1. perovskite Ti3AlN: r2SCAN meta-GGA average volume per atom 14.0 Å³ per atom
2. Ag3In4Sn in P4mm, tetragonal: MACE-MPA-0 (machine-learned potential) average volume per atom 23.0 Å³ per atom
3. KZnCoH6 in P312: PET-OMat-S (machine-learned potential) average volume per atom 10.9 Å³ per atom
4. C8H6F3NO in P-1, triclinic, at 1.5 GPa: PET-OMat-S+D3(BJ) (machine-learned potential) average volume per atom 9.0 Å³ per atom; vs expt.: C8H6F3NO (P-1) at ambient pressure: volume 10.30 Å³/atom (150 K, diffraction)
5. La2SnO2 in I4/mmm: MACE-MPA-0 (machine-learned potential) average volume per atom 23.6 Å³ per atom
6. Zr2TiMo9 in Immm, orthorhombic: r2SCAN meta-GGA average volume per atom 16.5 Å³ per atom
7. CClF3 in Cmc2_1, orthorhombic: rVV10 average volume per atom 15.5 Å³ per atom
8. In8AlGaP6Bi4 in C2: PET-OMAD-S (machine-learned potential) average volume per atom 28.7 Å³ per atom
9. In3BiTe2 in I4/mmm, tetragonal: MACE-MPA-0 (machine-learned potential) average volume per atom 31.1 Å³ per atom
10. V5CuC2 in Immm, orthorhombic: r2SCAN meta-GGA average volume per atom 11.1 Å³ per atom
11. Mn4GaGe3 in R3, rhombohedral, +1.2% biaxial strain in the (10-10) plane: MACE-MPA-0 (machine-learned potential) average volume per atom 13.9 Å³ per atom
12. ZnSiSbAs in I2_12_12_1, orthorhombic: vdW-DF3-opt2 average volume per atom 24.6 Å³ per atom
13. La2YBiTe2 in Imm2, orthorhombic, +2.4% uniaxial strain along [001]: PET-OMat-S (machine-learned potential) average volume per atom 33.6 Å³ per atom
14. Sr4Li4AsPBi2 in P-6m2: DFT (PBEsol) average volume per atom 25.6 Å³ per atom
15. rock-salt RbF, -1% uniaxial strain along [001]: vdW-DF-C09 average volume per atom 21.6 Å³ per atom; vs expt.: unstrained RbF (Fm-3m): volume 22.43 Å³/atom (diffraction)
16. Ca2MgAu4Ga3 in P-4m2, tetragonal: r2SCAN meta-GGA average volume per atom 20.7 Å³ per atom
17. BiSb3S2Se2Te2 in Pm, monoclinic, -3.6% uniaxial strain along [100]: PET-MAD-S 1.6+D3(BJ) (machine-learned potential) average volume per atom 28.7 Å³ per atom
18. Au3Ag in I4/mmm, tetragonal: DFT (PBEsol) average volume per atom 16.9 Å³ per atom
19. GeH3Cl in Cmc21, at 3 GPa: HSE06+D3 average volume per atom 13.4 Å³ per atom
20. Ce2Co2PbGeH2 in P4mm, tetragonal: SevenNet-l3i5 (machine-learned potential) average volume per atom 16.1 Å³ per atom
21. antiperovskite Ca3SnO in Pm-3m, at 2 GPa: r²SCAN+D3(BJ) average volume per atom 21.4 Å³ per atom; vs expt.: Ca3SnO (Pm-3m) at ambient pressure: volume 22.59 Å³/atom (diffraction)
22. AuGeSb in F-43m, +3% uniaxial strain along [110]: r²SCAN-L average volume per atom 24.1 Å³ per atom
23. MgHgZn2TeSe3 in Cm, monoclinic, +3% biaxial strain in the (001) plane: DFT (PBEsol) average volume per atom 26.7 Å³ per atom
24. NaCuCdS2 in P3m1, trigonal, at 6 GPa: r²SCAN+rVV10 average volume per atom 17.9 Å³ per atom
25. Nb2TiTaC4 in P3m1, trigonal: MACE-MPA-0 (machine-learned potential) average volume per atom 12.9 Å³ per atom
26. Co5Ga4Al in P4/mmm, +1.5% uniaxial strain along [110]: PET-OMat-S (machine-learned potential) average volume per atom 12.0 Å³ per atom
27. W2Ir4CuNi in P4/nmm, tetragonal, +1.5% biaxial strain in the (001) plane: r2SCAN meta-GGA average volume per atom 14.1 Å³ per atom
28. Rh3Cu2Ag2 in Cmcm: r2SCAN meta-GGA average volume per atom 14.2 Å³ per atom
29. MgIn2S4 in I422, tetragonal, at 4 GPa: TM average volume per atom 20.6 Å³ per atom; vs expt.: MgIn2S4 (Fd-3m) at ambient pressure: volume 21.80 Å³/atom (diffraction)
30. Mg2MnPN4 in Fmm2, orthorhombic: DFT (PBEsol) average volume per atom 11.0 Å³ per atom
31. NaHSe in P21/m: DFT (PBEsol) average volume per atom 18.8 Å³ per atom
32. 6R-TaS2 in R3m, rhombohedral, -1.5% biaxial strain in the (0001) plane: r²SCAN+D3(BJ) average volume per atom 18.7 Å³ per atom; vs expt.: unstrained TaS2 (Fmm2): volume 35.06 Å³/atom (diffraction)